- monoclinic Hg5In3O4 (Cm, #8): DFT-PBEsol atomic volume 21.2 Å³ per atom
- 1T-tin(IV) selenide (P-3m1, #164): MACE-MPA-0+D3(BJ) (machine-learned potential) atomic volume 25.8 Å³ per atom; vs experimental value: volume = 25.64 Å³/atom (diffraction)
- monoclinic AsGa2InN2 (Cm, #8): DFT (r2SCAN) atomic volume 16.0 Å³ per atom
- orthorhombic CrN3TiZr (Imm2, #44), +0.5% biaxial strain in the (001) plane: DFT-PBE atomic volume 10.4 Å³ per atom
- Sr2AlTaO6 (P4/mmm), -0.5% uniaxial strain along [100]: PET-MAD-S 1.6 (machine-learned potential) atomic volume 12.0 Å³ per atom
- Ba2BiTaO6 (R-3): DFT (r2SCAN) atomic volume 15.8 Å³ per atom
- rhombohedral ordered Cd0.5Hg0.5Se0.5Te0.5 (R3m, #160), +1% biaxial strain in the (0001) plane: PET-MAD-S 1.6 (machine-learned potential) atomic volume 32.6 Å³ per atom
- cubic perovskite BaMoO3 (Pm-3m), at 20 GPa: WC atomic volume 12.0 Å³ per atom